Calculated properties

With optB88-vdW, we obtain for calcium zinc oxysulfide (CaZnOS) in P6₃mc a volume of 17.4 Å³ per atom.
With DFT-LDA, we obtain for sodium hydride (NaH) in Fm3̄m a volume of 12.9 Å³ per atom. In the lab, it shows a volume of 14.53 Å³/atom (diffraction).
Calculations on BaHo₂CuO₅ in Pnma with r²SCAN+U yield a volume of 13.5 Å³ per atom. When it is measured, the volume is 13.67 Å³/atom (diffraction).
Calculations on chalcopyrite copper indium ditelluride with BEEF-vdW yield a volume of 32.2 Å³ per atom. Experimentally, it has a volume of 29.33 Å³/atom (diffraction).
With optB88-vdW, we obtain for V2AlC MAX phase in P63/mmc a volume of 12.0 Å³ per atom.
With HSE, we obtain for AlB2-type TiB2 in P6/mmm a volume of 8.4 Å³ per atom. Experimentally, it has a volume of 8.55 Å³/atom (diffraction).
With r²SCAN+D4, we obtain for Bi₃O₄Cl in C2/c a volume of 18.7 Å³ per atom. In experiments on it, the volume is 18.66 Å³/atom (293 K, diffraction).
Calculations on A15 niobium stannide in Pm3̄n with revPBE+D3 yield a volume of 17.8 Å³ per atom. Measurements on it find a volume of 18.33 Å³/atom (diffraction).
With GGA-PBE, we obtain for C15 ZrMo₂ in Fd3̄m a volume of 18.4 Å³ per atom. Experimentally, it has a volume of 17.92 Å³/atom (diffraction).
With PBEsol, at 300 K with vibrations, on the crystal relaxed again in that, we obtain for cubic strontium difluoride a volume of 16.2 Å³ per atom. As measured, it has a volume of 16.26 Å³/atom (diffraction).
Calculations on siderite (ferrous carbonate) in R3̄c with BEEF-vdW yield a volume of 10.2 Å³ per atom. As measured, it has a volume of 9.75 Å³/atom (diffraction).
Calculations on beryllonite (sodium beryllium phosphate) with r²SCAN+D3 yield a volume of 10.5 Å³ per atom. Measurements on it find a volume of 10.65 Å³/atom (diffraction).
With optB88-vdW, we obtain for B20 cobalt monosilicide in P2₁3 a volume of 10.9 Å³ per atom.
Calculations on wurtzite-stannite Cu₂MgSiS₄ with GGA-PBE yield a volume of 19.1 Å³ per atom. In the lab, it shows a volume of 18.83 Å³/atom (293 K, diffraction).
With revPBE, we obtain for Ba₃Gd₂P₄S₁₆ in Pbcn a volume of 27.6 Å³ per atom. As measured, it has a volume of 24.87 Å³/atom (293 K, diffraction).
Calculations on hexagonal Mn₃Ge in P6₃/mmc with r²SCANh yield a volume of 15.5 Å³ per atom.
Calculations on ytterbium orthophosphate (YbPO₄) in I4₁/amd with PBE0 yield a volume of 11.7 Å³ per atom. In the lab, YbPO4 (I41/amd) shows a volume of 11.52 Å³/atom (diffraction).
Calculations on nickel sulphate (NiSO₄) in Cmcm with rev-vdW-DF2 yield a volume of 10.7 Å³ per atom. When it is measured, the volume is 10.68 Å³/atom (diffraction).
With r²SCAN-L, we obtain for dinickel boride (Ni₂B) in I4/mcm a volume of 8.7 Å³ per atom. When Ni2B (I4/mcm) is measured, the volume is 8.82 Å³/atom (diffraction).
With HSE06+D3, we obtain for Eu₂ZnGe₂OS₆ in P4̄2₁m a volume of 21.9 Å³ per atom.
With r²SCAN+rVV10, we obtain for kosmochlor (NaCrSi₂O₆) a volume of 10.4 Å³ per atom. Measurements on NaCrSi2O6 (C2/c) find a volume of 10.47 Å³/atom (diffraction).
Calculations on B20 RuGe in P2₁3 with r²SCAN-L yield a volume of 14.6 Å³ per atom.
With rev-vdW-DF2, we obtain for dithallium telluride (Tl₂Te) in C2/c a volume of 33.8 Å³ per atom. Experimentally, it has a volume of 32.68 Å³/atom (293 K, diffraction).
With MS2, we obtain for Cs₃Bi₂I₆Cl₃ in P3̄m1 a volume of 43.3 Å³ per atom.
Calculations on CsYTe3O8 in R-3 with rev-vdW-DF2 yield a volume of 17.4 Å³ per atom. As measured, it has a volume of 17.48 Å³/atom (298 K, diffraction).
Calculations on LaRh in Cmcm with r²SCAN yield a volume of 23.7 Å³ per atom.
With r²SCAN, we obtain for neodymium orthophosphate (NdPO₄) in P2₁/c a volume of 12.3 Å³ per atom. In experiments on it, the volume is 12.14 Å³/atom (diffraction).
With BLYP, we obtain for zircon-type LuVO4 in I41/amd a volume of 13.5 Å³ per atom. In experiments on it, the volume is 12.80 Å³/atom (298 K, diffraction).
With revTPSS, we obtain for Pb₂MnO₄ in P4̄2₁c a volume of 15.1 Å³ per atom. In experiments on it, the volume is 14.98 Å³/atom (diffraction).
Calculations on Sr₂ZnSn₂OS₆ in P4̄2₁m with GGA-PBE yield a volume of 25.5 Å³ per atom.
With BLYP, we obtain for LuCo₃ in R3̄m a volume of 14.6 Å³ per atom.
With r²SCAN+D3, we obtain for lithium perchlorate (LiClO₄) in Pnma a volume of 11.5 Å³ per atom. Measurements on LiClO4 (Pnma) find a volume of 12.05 Å³/atom (diffraction).